PET-OMat-S (machine-learned potential) run on tetragonal Co2Ag3Al3 (P4/mmm, no. 123) finished: incompressibility = 114 GPa
PET-OMAD-S (machine-learned potential) run on AgZnAlSe3 (Cm), Cm order with 71% unlike pairs finished: volume per atom = 23.5 Å³ per atom
r2SCAN+SOC run on hexagonal CrSn2 (P6_222, no. 180), -0.75% biaxial strain in the (0001) plane finished: DOS near EF (about ±0.2 eV) = 0.602 states/eV per atom, maximum site-projected spin moment = 3.404 μB, maximum absolute local orbital moment = 0.018 μB
DFT-HSE06 run on Ga5N2As2Sb (R3m) (remark: doubtful: it includes the strain energy of another functional's geometry) finished: heat of formation = -0.04 eV per atom
SevenNet-l3i5 (machine-learned potential) run on orthorhombic Sr2Y4Au4ZnAgIn6 (Imm2, no. 44) finished: heat of formation = -0.62 eV per atom
DFT-HSE06 run on MgHgZn2Te4 (R3m) finished: effective mass of electrons = 0.10 m₀
DFT-HSE06 run on rhombohedral Ta2Al3Ti2 (R-3m, no. 166) finished: elastic modulus C33 = 274.7 GPa, elastic modulus C44 = 46.34 GPa, ν_VRH = 0.396, isotropic aggregate VP = 4.806 km/s, speed of sound (shear waves, polycrystal) = 1.994 km/s, Debye temperature from elastic constants = 264.2 K
PBEsol+DMFT run on orthorhombic LaRuSi2 (Cmcm, no. 63) finished: largest lasting magnetic moment of any d shell in the paramagnetic regime = 0.061 μB, maximum equal-time d-shell moment = 1.430 μB, ratio of the quasiparticle effective mass to the band mass = 1.052
N12 run on orthorhombic WAlO4 (Immm, no. 71) (remark: doubtful: it includes the strain energy of another functional's geometry) finished: heat of formation = -2.31 eV per atom
DFT-r2SCAN run on tetragonal VAl2 (I4/mmm, no. 139) (remark: not the ground state) finished: elastic modulus C12 = 122.7 GPa, elastic modulus C13 = 99.22 GPa, elastic modulus C33 = 166.3 GPa, elastic modulus C44 = 118.9 GPa, maximum site-projected spin moment = 0.846 μB, ν_VRH = 0.317
DFT-PBEsol run on delafossite AgAlO2 (R-3m), -0.8% uniaxial strain along [1-100] finished: volume per atom = 11.0 Å³ per atom; vs measured: unstrained AgAlO2 (P63/mmc): volume = 11.09 Å³/atom (diffraction)
DFT-r2SCAN run on orthorhombic Co3GeSi (Cmcm, no. 63), no spin finished: DOS near EF (about ±0.4 eV) = 0.740 states/eV per atom, energy difference ΔE relative to the calculation started from ferromagnetic (FM) order = 64.30 meV per Co atom
DFT-HSE06 run on trigonal NaLi2AcSb2 (P-3m1, no. 164) finished: computed VBM–CBM gap = 0.81 eV
WC run on tetragonal CaIn2Pb (P4/mmm, no. 123) finished: heat of formation = -0.38 eV per atom
DFT-HSE06 run on Rb2CdTiO4 (I-4) finished: computed VBM–CBM gap = 4.52 eV
SCAN+rVV10 run on rhombohedral Ti2PtNiSi2 (R3m, no. 160) finished: heat of formation = -1.01 eV per atom
MACE-MPA-0 (machine-learned potential) run on rhombohedral ZnPbO3 (R32, no. 155), R32 order with 71% unlike pairs finished: volume per atom = 12.8 Å³ per atom
DFT-r2SCAN run on tetragonal Pb2SeTe (P4/mmm, no. 123) finished: lowest ω_opt(Γ) (< 0 if imaginary) = -49.35 1/cm
DFT-PBEsol run on tetragonal TaHf6 (I4/mmm, no. 139) finished: lowest ω_opt(Γ) (< 0 if imaginary) = 45.13 1/cm
PET-OMAD-S (machine-learned potential) run on Zr2V4TaMoGe4 (I4mm) finished: elastic modulus C11 = 351.4 GPa, elastic modulus C12 = 43.77 GPa, elastic modulus C13 = 101.3 GPa, elastic modulus C33 = 326.7 GPa, elastic modulus C44 = 82.50 GPa
WC run on ScNbO4 (Cmmm) finished: hole effective mass (harmonic mean over directions) = 2.070 m₀
HSEsol+SOC run on monoclinic C8H8I4 (P2_1/c, no. 14) finished: effective mass of electrons = 1.74 m₀
DFT-r2SCAN run on SnTiSe4 (C2) (remark: doubtful: it includes the strain energy of another functional's geometry) finished: heat of formation = -0.80 eV per atom
optPBE-vdW run on orthorhombic TiTaO4 (Cmc2_1, no. 36) (remark: doubtful: it includes the strain energy of another functional's geometry) finished: heat of formation = -2.93 eV per atom